Calculated properties

Q: What does r2SCAN+rVV10 give for fluorite-type PtSn2?
A: The volume per atom is 22.4 Å³/atom.
In the lab, PtSn2 (Fm-3m) shows a volume of 22.25 Å³/atom (diffraction).